Relaxed structures from a DFT study of interstitial Ag in TeO2 (P41212)

They can include metastable forms and reference structures, such as a clean host or a free molecule. Learned potentials proposed many of the starting structures, and made any amorphous part.

A periodic cell (AgO64Te32, charge +1), relaxed in r2SCAN:
97
Lattice="0 9.6885 -7.7035 9.6885 0 -7.7035 -9.6885 0 -7.7035" pbc="T T T"
O -1.279 9.03 -20.642
O 1.17 7.966 -19.754
Te -0.143 9.58 -19.236
O -1.687 6.022 -18.741
O 4.138 8.463 -17.904
O -0.655 8.461 -17.819
Te 2.537 7.196 -17.398
Te -2.251 7.137 -17.331
O -3.554 5.548 -16.807
O 1.364 5.519 -16.749
O 3.729 6.743 -15.96
O -5.98 6.643 -15.888
O -1.094 6.612 -15.937
Te 4.996 5.266 -15.538
Te -4.526 9.597 -15.457
Te -4.682 5.002 -15.4
Te 0.138 5.018 -15.401
O -2.958 8.403 -14.965
O -3.107 3.687 -14.918
O 1.759 8.525 -14.907
O -7.981 8.578 -14.894
O 6.637 8.585 -14.898
O 1.631 3.6 -14.788
O 0.486 1.214 -13.97
O -4.131 6.109 -13.974
O 0.679 6.115 -13.967
O 5.507 6.22 -14.02
Te -2.571 2.596 -13.475
Te -7.414 7.449 -13.492
Te 2.287 7.418 -13.48
Te 7.158 7.47 -13.465
Te 1.962 2.42 -13.358
Te -2.509 7.354 -13.44
O -6.132 4.2 -12.978
O -1.238 8.998 -12.962
O 3.604 9.009 -12.998
O -6.14 9.095 -13.001
O -1.371 4.272 -12.944
O 3.43 4.111 -12.748
O 6.033 3.088 -12.155
O -3.728 3.099 -12.073
O -3.695 7.985 -12.124
O 1.187 7.968 -12.055
O 0.866 2.996 -11.958
O 6.019 7.976 -12.05
Te -4.985 4.702 -11.576
Te -4.985 9.591 -11.605
Te -0.087 9.588 -11.599
Te 4.707 9.56 -11.571
Te 4.683 4.721 -11.492
Te 9.617 4.743 -11.502
Te -0.231 4.755 -11.521
O -1.688 1.23 -11.057
O -6.6 6.034 -11.05
O -1.713 6.178 -11.097
O 3.122 1.223 -11.033
O 3.142 6.021 -10.989
O -5.53 3.606 -10.143
O 9.049 3.605 -10.123
O -0.862 3.738 -10.065
O 4.17 8.449 -10.149
O -0.576 8.497 -10.128
O 4.251 3.596 -10.042
Te -7.112 2.24 -9.655
Te -2.295 2.258 -9.59
Te 2.597 2.316 -9.592
Te 7.412 2.291 -9.646
Te 2.579 7.158 -9.6
Te -2.203 7.291 -9.648
O -3.442 0.507 -9.174
O -3.505 5.678 -9.209
O -8.452 0.695 -9.12
O 1.313 0.697 -9.113
O 6.111 0.71 -9.137
O 1.295 5.541 -9.107
O -5.934 1.547 -8.369
O 8.52 1.74 -8.226
O -1.094 1.768 -8.227
O 3.699 1.766 -8.168
O -1.109 6.682 -8.242
Te -9.616 0.105 -7.771
Te 0.165 0.153 -7.716
Te 5.007 0.171 -7.703
Te 0.151 5.036 -7.703
O -2.974 3.682 -7.197
O 1.717 3.699 -7.191
Ag -5.278 2.921 -6.705
O -3.969 1.075 -6.388
O 0.689 1.262 -6.28
O 5.54 1.281 -6.281
O 0.692 6.153 -6.281
Te 2.282 2.583 -5.778
Te -2.348 2.657 -5.752
O -1.21 4.254 -5.241
O 1.151 3.11 -4.358
O 3.05 1.165 -3.416
O -1.707 1.175 -3.347

A periodic cell (AgO64Te32, charge +3), relaxed in r2SCAN:
97
Lattice="0 9.6885 -7.7035 9.6885 0 -7.7035 -9.6885 0 -7.7035" pbc="T T T"
O -1.164 8.989 -20.674
O 1.252 7.935 -19.69
Te 4.666 9.538 -19.263
Te -0.101 9.554 -19.202
O -1.705 5.973 -18.736
O 4.073 8.387 -17.886
O -0.651 8.399 -17.835
Te 2.41 7.189 -17.508
Te -2.28 7.091 -17.334
O 1.195 5.549 -16.86
O -3.584 5.512 -16.824
O -1.183 6.589 -15.89
O 3.506 6.655 -15.947
Te 4.859 5.412 -15.487
Te -4.626 9.438 -15.478
Te 0.097 0.149 -15.398
Te -4.696 4.978 -15.393
Te 0.109 5.019 -15.39
O -3.093 3.728 -14.868
O 1.746 3.73 -14.863
O -3.039 8.482 -14.851
O -7.964 8.57 -14.861
O 1.743 8.587 -14.864
O 6.67 8.655 -14.868
O 0.585 1.309 -13.985
O -4.18 6.135 -13.985
O 0.653 6.157 -13.989
O 5.366 6.351 -13.996
Te 2.164 2.53 -13.468
Te -2.575 2.582 -13.468
Te -7.406 7.397 -13.502
Te 2.271 7.433 -13.476
Te 7.191 7.536 -13.451
Te -2.549 7.311 -13.387
O -6.095 4.119 -12.962
O 3.643 4.064 -12.961
O -6.065 8.989 -13.024
O 3.595 9.002 -12.968
O -1.308 4.214 -12.949
O -1.264 8.963 -12.917
O -3.677 3.097 -12.006
O 1.093 3.093 -12.028
O -3.684 7.91 -12.029
O 1.173 7.942 -12.026
O 6.084 8.046 -12.019
O 6.085 2.982 -11.916
Te -0.078 9.542 -11.582
Te -4.994 4.642 -11.537
Te -0.169 4.713 -11.541
Te 4.676 4.675 -11.521
Te 4.681 9.565 -11.533
Te 9.625 4.73 -11.435
O -1.719 1.13 -11.063
O 3.087 1.138 -11.051
O 3.094 5.943 -11.058
O -6.667 5.976 -11.07
O -1.732 6.086 -11.053
O 4.15 8.378 -10.166
O -5.572 3.57 -10.084
O -0.778 3.6 -10.125
O 4.163 3.554 -10.099
O 9.055 3.586 -10.077
O -0.584 8.461 -10.101
Te -7.289 2.293 -9.703
Te -2.177 7.277 -9.655
Te -2.243 2.247 -9.648
Te 2.557 2.268 -9.627
Te 7.376 2.281 -9.599
Te 2.553 7.085 -9.644
O -3.642 0.52 -9.164
O 6.069 0.705 -9.153
O -3.637 5.692 -9.151
O -8.468 0.692 -9.121
O 1.237 0.662 -9.122
O 1.261 5.492 -9.11
O -6.218 1.666 -8.226
O -1.175 1.731 -8.206
O 3.656 1.73 -8.192
O 8.482 1.715 -8.179
O -1.159 6.622 -8.221
O 3.687 6.589 -8.223
Te 0.133 0.13 -7.683
Te 4.984 0.191 -7.685
Te 0.145 5.009 -7.678
Ag -4.756 2.829 -7.485
O 1.719 3.715 -7.155
O -3.082 3.724 -6.862
O -4.212 1.138 -6.494
O 0.615 1.292 -6.268
O 5.492 1.341 -6.286
O 0.645 6.152 -6.258
Te 2.26 2.555 -5.773
Te -2.312 2.573 -5.495
O -1.203 4.139 -5.18
O 1.172 3.095 -4.316
O 3.014 1.149 -3.349
O -1.699 1.202 -3.329

A periodic cell (AgO64Te32, charge -1), relaxed in r2SCAN:
97
Lattice="0 9.6885 -7.7035 9.6885 0 -7.7035 -9.6885 0 -7.7035" pbc="T T T"
O -1.185 8.999 -20.673
O 1.22 7.937 -19.757
Te -0.121 9.569 -19.256
O -1.735 6.042 -18.75
O 4.191 8.442 -17.896
O -0.661 8.44 -17.84
Te -2.243 7.165 -17.319
Te 2.59 7.179 -17.327
O -3.54 5.536 -16.808
O 1.389 5.537 -16.694
O -1.083 6.615 -15.934
O 3.773 6.845 -15.881
Te 5.418 5.646 -15.459
Te 0.068 0.096 -15.405
Te -4.679 5.009 -15.411
Te 0.15 5.012 -15.369
O -3.075 3.713 -14.881
O -7.956 8.571 -14.903
O -2.999 8.606 -14.864
O 1.666 3.635 -14.775
O 1.766 8.544 -14.833
O 6.469 8.633 -14.677
O 0.611 1.225 -13.989
O -4.152 6.183 -14.044
O 0.645 6.124 -13.929
Te -2.553 2.548 -13.494
Te -7.427 7.402 -13.519
Te -2.491 7.4 -13.48
Te 2.186 2.461 -13.396
O 5.307 6.276 -13.394
Te 2.312 7.395 -13.448
Te 6.979 7.419 -13.314
O -6.117 4.146 -13.043
O -1.19 4.119 -13.025
O 3.709 8.916 -12.971
O -6.059 9.027 -13.014
O -1.224 8.976 -12.957
O 3.467 4.083 -12.828
O 6.03 3.151 -12.183
O -3.621 7.929 -12.068
O 1.068 2.925 -11.966
O -3.598 3.13 -12.043
O 1.225 7.979 -12.018
O 6.187 8.206 -11.78
Te -4.971 4.68 -11.561
Te -0.11 4.678 -11.589
Te 4.711 4.705 -11.569
Te -4.968 9.572 -11.588
Te 9.606 4.724 -11.494
Te -0.118 9.544 -11.537
Te 4.664 9.6 -11.494
O -1.56 6.143 -11.32
O -1.687 1.208 -11.08
O 3.149 1.165 -11.05
O 3.117 6.042 -11.051
O -6.563 5.986 -10.965
O -5.596 3.41 -10.326
O 4.187 3.544 -10.111
O 9.049 3.606 -10.097
O -0.792 3.69 -10.133
O -0.681 8.437 -10.142
O 4.112 8.47 -10.098
Te -7.256 2.212 -9.756
O -3.589 5.401 -9.767
Te -2.314 7.017 -9.806
Te -2.283 2.278 -9.638
Te 2.615 2.324 -9.634
Te 7.388 2.267 -9.605
Te 2.53 7.119 -9.63
O -3.542 0.577 -9.194
O 1.311 5.462 -9.153
O 1.324 0.652 -9.098
O 6.117 0.692 -9.053
O -6.112 1.512 -8.423
O -1.169 6.428 -8.422
O -1.125 1.72 -8.271
O 8.502 1.746 -8.177
O 3.696 1.801 -8.19
O 3.675 6.6 -8.224
Te 0.142 4.968 -7.752
Te -4.611 0.031 -7.738
Te 0.176 0.147 -7.698
Te 4.957 0.184 -7.635
Ag -5.352 3.375 -7.513
O 1.759 3.697 -7.207
O -2.762 3.791 -7.228
O -4.162 1.389 -6.509
O 0.662 6.164 -6.369
O 0.643 1.301 -6.295
O 5.444 1.375 -6.254
Te -2.419 2.638 -5.814
Te 2.328 2.605 -5.788
O -1.181 4.19 -5.215
O 1.202 3.145 -4.34
O 2.868 1.051 -3.46
O -1.747 1.172 -3.314
O 1.13 0.649 -1.455

A periodic cell (AgO64Te32, atomic moments summing to 0.8 μB), relaxed in r2SCAN with forces of up to 0.13 eV/Å left:
97
Lattice="0 9.6885 -7.7035 9.6885 0 -7.7035 -9.6885 0 -7.7035" pbc="T T T"
O -1.21 9.034 -20.687
O 1.191 7.938 -19.762
Te -0.132 9.567 -19.25
O -1.743 6.004 -18.757
O -0.664 8.414 -17.851
O 4.163 8.419 -17.893
Te 2.555 7.162 -17.364
Te -2.265 7.133 -17.334
O -3.571 5.522 -16.825
O 1.368 5.517 -16.729
O -1.107 6.577 -15.946
O 3.729 6.791 -15.89
Te 5.279 5.561 -15.465
Te -4.688 4.989 -15.409
Te 0.148 4.995 -15.385
Te -4.597 9.655 -15.435
O -3.088 3.692 -14.902
O -7.965 8.55 -14.909
O -2.992 8.533 -14.88
O 1.768 8.534 -14.863
O 1.673 3.621 -14.789
O 6.534 8.543 -14.795
O 0.584 1.214 -13.996
O -4.155 6.142 -14.02
O 0.658 6.12 -13.959
O 5.387 6.299 -13.564
Te -2.553 2.555 -13.495
Te -7.438 7.394 -13.516
Te -2.502 7.36 -13.465
Te 2.302 7.381 -13.472
Te 2.131 2.433 -13.395
Te 7.084 7.447 -13.348
O -6.136 4.155 -13.018
O -1.251 4.167 -13.001
O 3.704 8.915 -12.996
O -6.085 9.002 -13.013
O -1.223 8.954 -12.948
O 3.486 4.038 -12.841
O -3.658 3.096 -12.069
O 6.034 3.079 -12.133
O -3.648 7.926 -12.078
O 1.02 2.944 -11.976
O 1.227 7.953 -12.036
O 6.177 8.145 -11.845
Te -5.001 4.65 -11.567
Te -0.145 4.689 -11.566
Te -4.988 9.548 -11.593
Te -0.092 9.537 -11.556
Te 4.701 4.647 -11.547
Te 9.584 4.701 -11.511
Te 4.676 9.575 -11.524
O -1.614 6.147 -11.253
O -1.701 1.189 -11.06
O 3.113 1.151 -11.054
O -6.585 5.978 -10.999
O 3.121 5.978 -11.027
O -5.591 3.436 -10.26
O 4.208 3.517 -10.099
O 9.033 3.579 -10.113
O -0.816 3.685 -10.119
O -0.598 8.418 -10.133
O 4.144 8.436 -10.124
Te -2.268 7.148 -9.784
Te -7.232 2.185 -9.739
Te -2.295 2.249 -9.617
Te 7.393 2.245 -9.622
Te 2.59 2.28 -9.622
O -3.616 5.568 -9.627
Te 2.554 7.108 -9.634
O -3.519 0.555 -9.165
O 1.298 0.644 -9.117
O 6.114 0.664 -9.099
O 1.251 5.506 -9.139
O -6.09 1.463 -8.421
O -1.249 6.487 -8.333
O -1.12 1.722 -8.249
O 3.682 1.741 -8.191
O 8.498 1.726 -8.186
O 3.668 6.584 -8.207
Te -9.626 0.082 -7.721
Te 0.164 0.127 -7.705
Te 4.989 0.139 -7.671
Te 0.109 4.986 -7.733
Ag -5.326 3.229 -7.348
O -2.881 3.705 -7.2
O 1.722 3.695 -7.205
O -4.155 1.281 -6.448
O 0.656 1.272 -6.297
O 5.501 1.304 -6.285
O 0.632 6.156 -6.338
Te -2.42 2.588 -5.782
Te 2.288 2.58 -5.8
O -1.211 4.171 -5.236
O 1.174 3.108 -4.352
O 2.906 1.056 -3.466
O -1.723 1.128 -3.314
O 1.14 0.639 -1.46

A periodic cell (AgO64Te32, charge +2, atomic moments summing to 0.9 μB), relaxed in r2SCAN:
97
Lattice="0 9.6885 -7.7035 9.6885 0 -7.7035 -9.6885 0 -7.7035" pbc="T T T"
O -1.142 9.03 -20.701
O 1.253 7.958 -19.734
Te -0.082 9.566 -19.225
O -1.687 5.978 -18.735
O -0.634 8.406 -17.86
O 4.104 8.442 -17.914
Te 2.457 7.244 -17.487
Te -2.252 7.101 -17.337
O -3.567 5.525 -16.823
O 1.285 5.583 -16.807
O -1.137 6.589 -15.908
O 3.587 6.846 -15.937
Te 0.095 0.151 -15.401
Te -4.675 4.986 -15.396
Te 0.156 5.031 -15.389
Te 4.827 5.467 -15.445
Te -4.565 9.466 -15.437
O -3.07 3.734 -14.878
O 1.794 3.741 -14.878
O -2.974 8.453 -14.887
O -7.946 8.567 -14.908
O 1.742 8.609 -14.851
O 6.679 8.703 -14.87
O 0.641 1.317 -14.022
O -4.159 6.143 -13.992
O 0.667 6.16 -13.969
O 5.406 6.415 -13.968
Te -2.558 2.59 -13.474
Te 2.221 2.554 -13.477
Te -7.392 7.417 -13.528
Te 2.288 7.449 -13.473
Te 7.189 7.559 -13.463
Te -2.517 7.318 -13.393
O -6.094 4.148 -12.956
O 3.654 4.098 -12.959
O -1.287 4.217 -12.957
O -6.075 9.024 -13.037
O 3.644 8.995 -12.995
O -1.238 8.958 -12.936
O 1.121 3.117 -12.056
O -3.671 7.947 -12.065
O 6.105 3.045 -11.961
O -3.659 3.112 -12.02
O 1.212 7.964 -12.018
O 6.131 8.107 -12.006
Te -5.003 9.579 -11.596
Te -0.09 9.553 -11.567
Te -4.989 4.652 -11.526
Te -0.16 4.725 -11.544
Te 4.707 4.695 -11.525
Te 9.645 4.738 -11.454
Te 4.688 9.582 -11.537
O -1.702 1.138 -11.065
O 3.095 1.171 -11.07
O 3.103 5.956 -11.053
O -6.623 6.009 -11.033
O -1.755 6.065 -11.041
O 4.178 8.381 -10.178
O -5.563 3.523 -10.118
O -0.749 3.597 -10.138
O 4.19 3.565 -10.111
O 9.091 3.591 -10.089
O -0.587 8.425 -10.13
Te -7.293 2.235 -9.715
Te -2.234 2.253 -9.651
Te 2.567 2.296 -9.641
Te 7.401 2.291 -9.604
Te 2.572 7.109 -9.647
Te -2.209 7.263 -9.648
O -3.585 0.536 -9.145
O 1.261 0.68 -9.126
O 6.073 0.743 -9.149
O 1.255 5.522 -9.122
O -3.643 5.723 -9.113
O -6.227 1.549 -8.297
O 8.483 1.732 -8.161
O -1.145 1.758 -8.216
O 3.659 1.76 -8.204
O -1.164 6.641 -8.216
O 3.7 6.585 -8.229
Te 0.148 0.151 -7.691
Te 4.989 0.214 -7.69
Te 0.14 5.031 -7.69
Ag -4.752 2.815 -7.622
O 1.73 3.739 -7.169
O -3.025 3.754 -6.955
O -4.153 1.116 -6.437
O 0.632 1.318 -6.284
O 5.49 1.373 -6.295
O 0.66 6.17 -6.276
Te 2.273 2.577 -5.791
Te -2.324 2.638 -5.583
O -1.176 4.189 -5.204
O 1.176 3.108 -4.34
O 2.971 1.11 -3.4
O -1.697 1.172 -3.303
O 1.144 0.678 -1.484

A periodic cell (AgO64Te32, charge +3), relaxed in r2SCAN with forces of up to 0.23 eV/Å left:
97
Lattice="0 9.6885 -7.7035 9.6885 0 -7.7035 -9.6885 0 -7.7035" pbc="T T T"
O -1.347 9.045 -20.677
O 1.098 7.983 -19.803
Te -0.228 9.57 -19.249
O -1.825 6.127 -18.826
O 4.241 8.414 -17.835
O -0.797 8.476 -17.821
Te -2.445 7.211 -17.445
Te 2.525 7.187 -17.399
O 0.888 5.892 -17.105
O 1.611 3.41 -16.447
O 3.505 6.398 -15.998
O -1.39 6.636 -15.909
Te -0.154 5.136 -15.743
Te 0.191 0.233 -15.411
Te -4.731 4.996 -15.429
O 1.714 8.577 -14.951
O -3.122 3.7 -14.94
O -3.066 8.521 -14.912
O 6.584 8.521 -14.926
O -7.925 8.604 -14.901
Ag 2.489 4.361 -14.667
O 0.759 5.922 -14.262
O 0.729 1.355 -14.009
O -4.152 6.122 -14.023
O 5.511 6.117 -14.026
Te -2.627 2.589 -13.486
Te -7.461 7.424 -13.5
Te -2.536 7.365 -13.532
Te 7.138 7.422 -13.503
Te 2.258 7.483 -13.534
O -6.211 4.208 -13.008
O -1.348 4.179 -12.963
O 3.502 9.023 -12.979
Te 2.431 2.112 -12.882
O -1.377 9.029 -12.937
O -6.11 9.068 -12.91
O 3.515 3.882 -12.731
O 1.032 7.891 -12.173
O -3.801 3.113 -12.103
O -3.716 7.849 -12.095
O 5.944 7.945 -12.102
O 6.029 3.1 -12.032
O 1.071 2.92 -11.928
Te -5.112 4.696 -11.579
Te -0.219 4.708 -11.565
Te 9.53 4.756 -11.606
Te -4.815 9.41 -11.585
Te 4.714 9.502 -11.604
Te -0.164 9.56 -11.598
Te 4.726 4.684 -11.457
O -1.793 1.202 -11.07
O 2.999 1.329 -11.091
O -6.672 6.036 -11.115
O 3.122 5.989 -11.054
O -1.664 6.09 -11.095
O -5.713 3.55 -10.156
O 8.841 3.768 -10.165
O 4.132 8.452 -10.167
O -0.779 3.649 -10.115
O -0.647 8.472 -10.125
O 4.208 3.595 -10.028
Te -2.21 7.194 -9.651
Te -7.035 2.164 -9.572
Te -2.334 2.291 -9.627
Te 7.377 2.274 -9.619
Te 2.54 7.1 -9.643
Te 2.474 2.394 -9.497
O -8.348 0.73 -9.182
O -3.504 5.525 -9.179
O 6.034 5.535 -9.2
O -3.564 0.643 -9.121
O 6.145 0.65 -9.126
O 1.219 0.785 -9.132
O 1.266 5.496 -9.144
O 3.655 1.709 -8.239
O -5.915 1.752 -8.161
O -1.182 1.786 -8.218
O 8.572 1.79 -8.243
O -1.124 6.649 -8.222
O 3.662 6.608 -8.219
Te -4.65 0.102 -7.675
Te 4.997 0.115 -7.728
Te 0.086 0.208 -7.722
Te -4.544 4.953 -7.744
Te 0.11 5.013 -7.728
O -3.066 3.67 -7.198
O 1.67 3.652 -7.18
O -4.132 1.232 -6.255
O 5.487 1.242 -6.308
O 0.599 1.279 -6.255
O 0.676 6.146 -6.33
Te -2.522 2.567 -5.733
Te 2.21 2.567 -5.733
O -1.275 4.18 -5.317
O 1.128 3.118 -4.259
O -1.71 1.208 -3.352
O 3.017 1.205 -3.415

A periodic cell (AgO64Te32, charge +3), relaxed in r2SCAN with forces of up to 0.15 eV/Å left:
97
Lattice="0 9.6885 -7.7035 9.6885 0 -7.7035 -9.6885 0 -7.7035" pbc="T T T"
O -1.349 9.045 -20.685
O 1.095 7.966 -19.813
Te -0.124 9.525 -19.32
Te 4.617 9.584 -19.267
O -1.704 6.026 -18.76
O -0.708 8.492 -17.874
O 4.048 8.496 -17.834
O -0.642 3.623 -17.733
Te 2.409 7.233 -17.435
Te -2.295 7.127 -17.343
O -3.561 5.515 -16.856
O 1.207 5.552 -16.887
O -1.166 6.636 -15.925
O -5.946 6.671 -15.932
O 3.483 6.665 -15.916
Te 4.691 5.147 -15.746
Te -4.721 5.024 -15.448
Te 0.114 5.009 -15.428
O 6.556 8.581 -14.958
O -3.16 3.649 -14.924
O 1.71 3.7 -14.945
O -7.954 8.518 -14.94
O 1.775 8.509 -14.921
O -3.086 8.585 -14.921
O 5.59 5.927 -14.257
O 0.642 1.243 -14.016
O -4.149 6.13 -14.032
O 0.694 6.12 -14.006
Te -2.636 2.583 -13.452
Te 2.206 2.603 -13.483
Te -7.391 7.439 -13.507
Te -2.609 7.433 -13.5
Te 2.306 7.373 -13.521
Te 7.105 7.506 -13.53
O -6.16 4.227 -13.026
O -1.388 4.237 -13.008
O 3.469 4.207 -12.966
O -6.2 9.069 -12.987
O 3.462 9.044 -12.94
O -1.277 9.088 -12.928
O 5.875 7.912 -12.174
O 1.017 3.118 -12.107
O 1.117 7.873 -12.1
O -3.758 7.999 -12.119
O 5.891 2.96 -11.966
O -3.754 3.141 -12.018
Te -0.28 4.718 -11.583
Te 4.621 4.728 -11.583
Te -5.011 4.778 -11.626
Te 0.018 9.438 -11.605
Te 4.677 9.584 -11.607
Te 9.573 4.708 -11.46
O -6.561 1.225 -11.07
O 3.054 1.228 -11.086
O -1.823 1.254 -11.124
O -6.68 6.15 -11.122
O -1.82 6.081 -11.127
O 3.179 6.125 -11.103
O -5.68 3.77 -10.19
O -0.906 3.604 -10.147
O 4.062 3.678 -10.127
O -0.619 8.456 -10.14
O 4.201 8.503 -10.126
Te -2.32 7.212 -9.693
Te -2.176 2.174 -9.554
Te -7.142 2.292 -9.621
Te 2.518 2.305 -9.632
Te 2.643 7.216 -9.649
Te 7.322 2.414 -9.505
O -3.924 5.873 -9.398
O -3.462 0.716 -9.168
O 1.367 5.537 -9.176
O 1.319 0.641 -9.119
O -8.37 0.661 -9.128
O 6.08 0.788 -9.144
O -3.248 3.374 -8.694
O 8.513 1.721 -8.266
O -5.934 1.802 -8.26
O -1.322 6.432 -8.301
O -1.019 1.78 -8.171
O 3.69 1.811 -8.236
Te -9.531 0.124 -7.745
Te 0.212 0.109 -7.684
Te -4.644 0.227 -7.713
Te 4.937 0.225 -7.739
Te 0.32 4.962 -7.748
O 1.773 3.66 -7.213
Ag -2.33 4.425 -6.985
O 0.74 1.217 -6.251
O -4.113 1.321 -6.285
O 5.454 1.286 -6.268
O 0.689 6.113 -6.314
Te 2.325 2.583 -5.729
Te -2.424 2.157 -5.2
O -1.338 3.925 -5.026
O 1.168 3.103 -4.339
O -1.863 1.366 -3.423

A periodic cell (AgO32Te16, charge -1), relaxed in r2SCAN with forces of up to 0.33 eV/Å left:
49
Lattice="-9.6885 0 0 0 -9.6885 0 -4.8443 -4.8443 7.7035" pbc="T T T"
Te -9.6 -4.642 0.042
Te -9.543 -0.029 -0.001
Te -4.904 -9.28 0.092
O -5.976 -7.738 0.155
O -3.086 -6.184 0.441
O -3.03 -1.263 0.396
O -8.249 -6.121 0.548
O -7.968 -1.31 0.502
O -9.102 -8.542 1.383
O -4.046 -3.68 1.455
O -8.92 -3.636 1.507
O -3.888 -8.639 1.575
Te -2.441 -2.259 1.849
Te -7.49 -7.177 1.92
Te -2.477 -7.193 1.932
Te -7.319 -2.334 1.919
O -6.229 -5.616 2.188
O -10.887 -5.524 2.284
O -6.109 -10.201 2.362
O -10.859 -10.391 2.488
O -3.672 -11.38 3.193
O -8.401 -11.406 3.303
O -3.603 -6.595 3.314
O -8.591 -6.456 3.383
Te -5.09 -4.998 3.643
Te -9.636 -9.766 3.796
Te -5.006 -9.669 3.798
Te -9.901 -4.942 3.782
O -11.74 -3.785 4.072
O -6.755 -3.753 4.221
O -11.341 -8.562 4.42
O -6.535 -8.427 4.414
Te -3.441 -12.663 5.133
O -5.539 -10.918 5.086
O -10.436 -6.035 5.234
O -5.473 -6.005 5.192
O -9.852 -10.847 5.264
Te -7.187 -12.306 5.709
Te -11.879 -7.365 5.771
Te -7.072 -7.274 5.846
O -8.546 -13.658 6.347
Ag -11.714 -10.887 6.353
O -13.207 -9.022 6.408
O -8.145 -8.921 6.417
O -12.967 -4.41 6.537
O -5.839 -12.932 6.883
O -10.723 -7.918 7.164
O -5.8 -7.734 7.165
Te -9.395 -9.549 7.672

A periodic cell (AgO64Te32, charge +2, atomic moments summing to 0.9 μB), relaxed in r2SCAN with forces of up to 0.12 eV/Å left:
97
Lattice="0 9.6885 -7.7035 9.6885 0 -7.7035 -9.6885 0 -7.7035" pbc="T T T"
O -1.573 9.111 -20.725
O 1.088 7.878 -19.961
Ag 2.066 9.546 -19.178
O -1.788 6 -18.747
O -0.884 8.493 -17.873
O 4.308 8.443 -17.813
Te 2.575 7.036 -17.28
Te -2.403 7.055 -17.317
O -3.577 5.436 -16.823
O 1.261 5.549 -16.811
O 3.712 6.521 -15.883
O -1.193 6.595 -15.934
Te -4.713 4.937 -15.398
Te 0.112 4.98 -15.404
O -7.899 8.437 -14.975
O 6.405 8.384 -14.961
O -3.125 3.621 -14.944
O 1.71 3.685 -14.896
O -3.106 8.483 -14.917
O 1.735 8.481 -14.944
O 0.714 1.185 -13.999
O 5.501 5.962 -13.954
O -4.111 6.067 -14.017
O 0.629 6.106 -13.998
Te -7.481 7.193 -13.638
Te -2.482 7.344 -13.574
Te -2.613 2.543 -13.49
Te 2.268 2.583 -13.474
Te 6.975 7.336 -13.504
Te 2.25 7.396 -13.478
O -6.168 4.204 -12.967
O -1.316 4.169 -12.991
O -1.322 9.003 -12.975
O 3.474 9.028 -12.964
O 3.51 4.179 -12.929
O -5.995 9.01 -12.803
O 1.091 3.025 -12.07
O -3.769 3.094 -12.109
O 5.952 3.102 -12.063
O -3.629 7.797 -12.087
O 5.837 7.847 -12.093
O 1.094 7.912 -12.085
Te -0.616 0.016 -11.552
Te -4.996 4.683 -11.565
Te -0.187 4.669 -11.569
Te 4.683 4.74 -11.567
Te 9.502 4.699 -11.561
Te -0.162 9.512 -11.573
Te 4.637 9.53 -11.57
Te -4.617 9.398 -11.531
O -6.601 1.17 -11.051
O -2.014 1.244 -11.051
O 3.093 6.033 -11.075
O -6.601 5.982 -11.033
O -1.744 5.964 -11.037
O 3.31 1.397 -10.936
O -0.741 3.537 -10.154
O -5.529 3.573 -10.129
O 9.013 3.59 -10.123
O 4.176 3.697 -10.059
O -0.705 8.415 -10.138
O 4.111 8.444 -10.111
Te -7.139 2.265 -9.618
Te 7.421 2.273 -9.61
Te -2.278 7.08 -9.616
Te 2.555 7.133 -9.639
Te -2.392 2.368 -9.499
Te 2.618 2.47 -9.529
O 1.33 0.705 -9.159
O -8.401 0.641 -9.137
O -3.603 0.717 -9.066
O 6.142 0.673 -9.08
O -3.562 5.456 -9.094
O 1.247 5.459 -9.142
O -6.011 1.742 -8.187
O -1.162 1.746 -8.246
O 8.573 1.73 -8.213
O -1.148 6.54 -8.209
O 3.675 6.547 -8.236
O 3.721 1.882 -8.129
Te 0.191 0.132 -7.752
Te 0.108 4.902 -7.773
Te -9.547 0.125 -7.736
Te -4.735 0.151 -7.674
Te 4.942 0.151 -7.725
Te -4.716 4.895 -7.722
O -3.105 3.581 -7.225
O 1.73 3.676 -7.199
O 0.698 1.24 -6.327
O 5.537 1.187 -6.265
O 0.652 6.037 -6.324
O -4.167 1.206 -6.228
Te 2.267 2.565 -5.76
Te -2.571 2.538 -5.725
O -1.327 4.173 -5.269
O 1.097 3.093 -4.381
O -1.756 1.159 -3.34
